Calculated properties

| Crystal | Symmetry | Case | Functional | Remark | Result | expt. |
|---|---|---|---|---|---|---|
| orthorhombic SnCdAg2S2Se2 | Fmm2 | - | SevenNet-l3i5 (machine-learned potential) | - | Hill shear modulus 12.69 GPa; E_VRH 34.88 GPa; polycrystalline Poisson's ratio ν (Hill average) 0.374 | - |
| orthorhombic BiScO3(100) surface | Pnma | 5.8 Å thick film | r²SCAN | - | valence band maximum below the vacuum level 5.56 eV | - |
| Sc3Pt2 | P-3m1 | (10-10) surface, 15.7 Å film | HSE | doubtful: it includes the strain energy of another functional's geometry | surface energy 1.82 J/m2 | - |
| Hf5PtZn4 | P4/mmm | - | PET-OMat-S (machine-learned potential) | - | average volume per atom 18.1 Å3/atom | - |
| orthorhombic Ga4NPAs2 | Amm2 | antimony on the arsenic site, 1/8 substitution | PET-MAD-S 1.6 (machine-learned potential) | - | ΔE_sub 1.04 eV | - |
| rhombohedral Nb2TaC2(11-20) surface | R-3m | 9.4 Å thick film | rev-vdW-DF2 | - | N(E) within ~0.2 eV of E_F 0.613 states/eV per atom | - |
| ZnCuMg4 | - | (100) slab, thickness ≈ 13 Å, Cd substituted for the outermost Mg | optPBE-vdW | - | N(E) within ~0.2 eV of E_F 0.383 states/eV per atom | - |
| monoclinic Sn2Ca4S3O5 | Pm | - | HSE | - | mean nearest-neighbour distance of O 2.114 Å; mean nearest-neighbour distance of S 2.532 Å | - |
| Nb3Al2C | P4132 | Se substituting for C, 1 in 4 | MS1 | - | ΔE_sub 1.40 eV | - |
| tetragonal Ag4Y3Mg | P4/mmm | - | MS-PBEl | - | N(E) within ~0.4 eV of E_F 0.681 states/eV per atom | - |
| H2MoO3Cl2 | Pmn21 | Nb substituting for Mo, 1 in 4 | HSE | - | computed HOMO-LUMO gap 1.621 eV; total spin magnetic moment of the cell 1 Bohr magnetons; largest single-site spin moment (m_max) 0.637 Bohr magnetons | - |
| hexagonal Ga2Co3La | P6/mmm | zinc on the gallium site, 1/12 substitution | r2SCAN+rVV10 | doubtful: it includes the strain energy of another functional's geometry | ΔE_sub 0.44 eV | - |
| NaMnSi2O6 | C2/c | (110) surface, 12.6 Å film | r2SCAN+rVV10 | - | valence band maximum below the vacuum level 5.63 eV | - |
| fluorite-type Al2Au | - | ruthenium on the gold site, 1/8 substitution | r2SCAN+rVV10 | - | N(E) within ~0.4 eV of E_F 0.343 states/eV per atom | - |
| orthorhombic Ca2H3F | Pmc2_1 | - | r²SCAN | doubtful | directionally averaged hole effective mass (harmonic mean) 2.388 mₑ | - |
| tetragonal Mn4NbP2(001) surface | P4_2/mnm | 7.2 Å thick film | GGA-PBEsol | - | surface energy 3.06 J/m2 | - |
| Ca2IrAgC | P4/mmm | Pb substituting for Ag, 1 in 6 | DFT-LDA | - | N(E) within ~0.4 eV of E_F 0.371 states/eV per atom | - |
| tetragonal Zr8La(001) surface | I4/mmm | 6.8 Å thick film | GGA-PBEsol | - | N(E) within ~0.2 eV of E_F 1.666 states/eV per atom | - |
| tetragonal NbCrCN | P4/mmm | oxygen on the nitrogen site, 1/8 substitution | GGA-PBEsol | - | ΔE_sub -1.78 eV | - |
| monoclinic AlWO4 | C2/m | tantalum on the aluminum site, 1/6 substitution | r2SCAN+rVV10 | - | ΔE_sub 1.86 eV | - |
| monoclinic Hf2Se3(010) surface | C2/c | 5.6 Å thick film | r²SCAN | - | electron work function 3.91 eV | - |
| alpha-V2O5 | Pmmn | As substituting for V, 25% As | GGA-PBEsol | - | computed widest band gap in the vicinity of the Fermi level 1.057 eV; computed HOMO-LUMO gap 1.057 eV | undoped V2O5 (orthorhombic layered (Pmmn)): optical gap 2.3 eV (single crystal, 300 K, transmission EELS) |
| hexagonal SnZrScC | P-6m2 | nitrogen on the carbon site, 1/8 substitution | rMS-RPBEl | doubtful: it includes the strain energy of another functional's geometry | ΔE_sub -1.71 eV | - |
| cubic TiNaCs2F6 | Fm-3m | - | GGA-PBEsol | - | N(E) within ~0.2 eV of E_F 0.820 states/eV per atom; DOS spin polarization near E_F 100 %; largest single-site spin moment (m_max) 0.765 Bohr magnetons | - |